First-principles data

Compound	Space group	System	observed	Functional	Remark	Result
Pd5Ag3	Fmmm, no. 69	-	-	r2SCAN meta-GGA	-	computed band-gap energy 0.00 eV
D022 NbAl3	-	-	-	PBEsol+DMFT	-	highest long-lived on-site d-electron moment in the paramagnetic (PM) phase 0.055 Bohr magnetons; instantaneous d-shell moment (maximum over sites) 1.700 Bohr magnetons
Sc3RhGaAl2SnGe	Pm, no. 6	-	-	SevenNet-0 (machine-learned potential)	-	arithmetic mean of the Voigt and Reuss shear moduli 20.83 GPa; Young's modulus E in the Hill approximation 57.48 GPa; largest normal-mode wavenumber at the simulation cell's Brillouin-zone center 308.9 cm-1; ΔE_mix vs. Amm2 Sc3RhGaAl2Ge2 and Amm2 Sc3RhGaAl2Sn2 3.695 meV/atom; VRH Poisson's ratio 0.380; polycrystalline longitudinal elastic wave velocity vl 4.425 km/s
HMnOCl	Cmc2_1, no. 36	aluminum substituting for manganese, on 1 of 8 sublattice sites	-	HSE06 hybrid DFT	-	substitution energy 1.12 eV
Ba2In3Ga4Sn	P-4m2	neutral In-on-Ga antisite (site 3 of 3), 30-atom cell	-	SG4	-	electronic DOS in a window of about ±0.4 eV centered on the Fermi energy 0.348 states/eV per atom
La4RuCu2Au	Pmm2, no. 25	-	-	r2SCAN meta-GGA	-	computed band-gap energy 0.00 eV
VRhNiZn	P4mm, no. 99	-	-	PBEsol+DMFT	-	computed band-gap energy 0.00 eV
Pd2In	Pnma, no. 62	(100) face, d_slab = 11.3 Å	-	DFT (PBEsol)	-	surface formation energy 1.39 J/m^2
Cs3Rb2I5	C2/m	(100) surface, 7.6 Å film	-	r2SCAN meta-GGA	-	surface formation energy 0.24 J/m^2
TlHCl2	P2_1/m, no. 11	sheet, 3 ML	-	SCAN+rVV10	-	electron affinity χ 3.56 eV
GaAs	-	antimony substituting for gallium, 12.5% Sb doping	-	optB86b-vdW	doubtful	net spin magnetic moment per cell 0.216 Bohr magnetons; maximum spin magnetic moment on a single atom 0.035 Bohr magnetons
BaNi3	R-3m, no. 166	(11-20) face, d_slab = 6.1 Å	-	HISS	-	magnetization M 0.59 μB per atom
B1 InN	-	fluorine substituting for nitrogen, 25% F doping	-	DFT (PBEsol)	-	electronic DOS in a window of about ±0.4 eV centered on the Fermi energy 0.214 states/eV per atom
Fe2B	I4/mcm, no. 140	-	volume 9.24 Å³/atom (diffraction)	r2SCAN meta-GGA	doubtful	volume 9.1 Å³ per atom
TiNb	P4/mmm, no. 123	(110) face, d_slab = 12.1 Å	-	vdW-DF-cx	-	electronic DOS in a window of about ±0.2 eV centered on the Fermi energy 1.525 states/eV per atom
SrCuFe2F8	Cmmm	-	-	DFT (PBEsol)	-	E_form -2.31 eV per atom
Ti8Si	I4/mmm, no. 139	(100) face, d_slab = 4.3 Å	-	N12	-	computed band-gap energy 0.00 eV
TaIrRhCo	P-1, no. 2	-	-	BEEF-vdW	-	volume 14.2 Å³ per atom
SrPdZnGe2	I-4m2	(100) surface, 6.4 Å film	-	r2SCAN meta-GGA	-	work function 3.83 eV
HfTiPd4	Cmmm	-	-	HSE06 hybrid DFT	doubtful: it includes the strain energy of another functional's geometry	E_form -0.87 eV per atom
ordered Mg0.25Cd0.25Zn0.5Se	Cm, no. 8	antimony substituting for selenium (next to 1 Cd, 1 Mg and 2 Zn), on 1 of 16 sublattice sites	-	HSE06 hybrid DFT	-	computed largest eigenvalue gap in the neighborhood of the Fermi level 0.972 eV; computed E_LUMO − E_HOMO 0.830 eV; net spin magnetic moment per cell 1 Bohr magnetons; maximum spin magnetic moment on a single atom 0.290 Bohr magnetons
Ta3Nb13	Amm2	-	-	r2SCAN+SOC	-	electronic DOS in a window of about ±0.4 eV centered on the Fermi energy 1.353 states/eV per atom
GaB2P3	Imm2, no. 44	(100) face, d_slab = 8.4 Å	-	HISS	-	VBM depth below vacuum 6.29 eV
Mg4YCu	Cmmm, no. 65	aluminum substituting for magnesium (site 6 of 6), on 1 of 32 sublattice sites	-	r2SCAN+rVV10	-	electronic DOS in a window of about ±0.4 eV centered on the Fermi energy 0.492 states/eV per atom